Computed values

1. ZrSe$_{3}$ (No. 63), at 1 gigapascals: r2SCAN+D3(BJ) calculated energy gap 0.4 eV; vs experimental value: ZrSe3 (P21/m) at ambient pressure: band gap 1.1 eV (single crystal, 295 K, optical absorption)
2. InAl$_{2}$ (No. 139): r²SCAN calculated energy gap 0.0 eV
3. Na$_{2}$AlH$_{5}$ (No. 123): AM05 calculated energy gap 1.8 eV
4. C$_{14}$H$_{8}$Se$_{2}$ (No. 14), at 1.5 gigapascals: GW (G0W0 from PBE) calculated energy gap 3.9 eV
5. Zr$_{2}$NiGeSi (No. 12), (001) in-plane biaxial strain of +2.4%: PBEsol calculated energy gap 0.0 eV
6. Pb$_{3}$Hg$_{2}$S$_{4}$Te (No. 160): r²SCAN (remark: doubtful: the gap is so narrow that the bands may be crossed or inverted) calculated energy gap 0.0 eV
7. Hf$_{3}$Zr$_{2}$TiAg$_{6}$ (No. 35): HSE06 calculated energy gap 0.0 eV
8. CrZrN$_{2}$ (No. 12), UUD spin structure: WC calculated energy gap 0.0 eV